Computed values

| formula | symmetry | measured | theory | remark | net spin moment [μB per atom] |
|---|---|---|---|---|---|
| BaMgSe₂ | R-3m, no. 166 | - | r²SCAN | - | 0.00 |
| TaAl2 | P63/mmc | - | r²SCAN | - | 0.00 |
| Tl₂Hg₃S₄ | C2/c, no. 15 | - | r2SCAN+rVV10 | - | 0.00 |
| LuAgCdTe₃ | R3m, no. 160 | - | r2SCAN+rVV10 | - | 0.00 |
| KMnO₂ | P2₁/m, no. 11 | - | HSE06 | - | 0.00 |
| Mg₃IrO₆ | R3, no. 146 | - | r²SCAN | - | 0.00 |
| Tl3BrF2 | Cmcm | - | HSEsol | - | 0.00 |
| CdTa₂O₆ | Aea2, no. 41 | - | r²SCAN | - | 0.00 |
| GdPt₉ | R-3m, no. 166 | - | PBE | - | 0.70 |
| AgCrS2 | Fd-3m | - | r2SCAN+rVV10 | - | 0.75 |
| RbFe₂Ni₃As₂ | R-3m, no. 166 | - | r²SCAN | - | 0.00 |
| EuSb2O4I | P4/mmm | - | r²SCAN | the magnetic order is undecided | 0.00 |
| AgHTeO₃ | P2₁, no. 4 | - | r2SCANh | - | 0.00 |
| YPdSn | P-62m, no. 189 | - | r²SCAN | - | 0.00 |
| BiCrO3 | Pnma | BiCrO3 (C2/c): saturation moment per atom 0.01 μB (in a saturating field, approximate weak net moment of antiferromagnet, below 120 K) | r²SCAN | - | 0.00 |
| BeB₅P₃ | P3m1, no. 156 | - | PBE | - | 0.00 |
| Cu₅Ni₂O₈ | Immm, no. 71 | - | r²SCAN | - | 0.06 |
| BaMn₂GeAs | I4mm, no. 107 | - | r²SCAN | - | 0.00 |
| Pd3V2O8 | R-3m | - | r2SCAN+U | - | 0.00 |
| ZrPd2Si2 | I4/mmm | - | r²SCAN | - | 0.00 |
| BiCrO₄ | I4₁/a, no. 88 | - | r2SCAN+U | the magnetic order is undecided | 0.17 |
| Mn₂OSe | Pna2₁, no. 33 | - | r²SCAN | - | 0.00 |
| Mg4Fe3O7 | R3 | - | r2SCAN+rVV10 | - | 0.00 |
| Mn5B2P | I4/mcm | saturation moment per atom 0.6675 μB (polycrystal, 5 K, SQUID magnetometry) | r²SCAN | - | 1.31 |
| ordered Ba₁.₅Ca₀.₅NdZn₆ | Imm2, no. 44 | - | r²SCAN | 4f moments left out | 0.00 |
| double perovskite Bi₂FeCrO₆ | - | - | r2SCAN+U | - | 0.20 |
| (CNCl)2(CO2) | C2/m | - | r2SCAN+D4 | - | 0.00 |
| ordered TlBr₀.₅Cl₀.₅ | R-3m, no. 166 | - | r²SCAN | - | 0.00 |
| alpha-quartz SiO₂ | P3₂21, no. 154 | - | r2SCAN+U | - | 0.00 |
| NaTlF4 | P3 | - | r²SCAN | - | 0.00 |
| MgSnO3 | R3c | - | HSE06 | - | 0.00 |
| CoO(OH) | P3m1 | - | r2SCAN+rVV10 | - | 0.00 |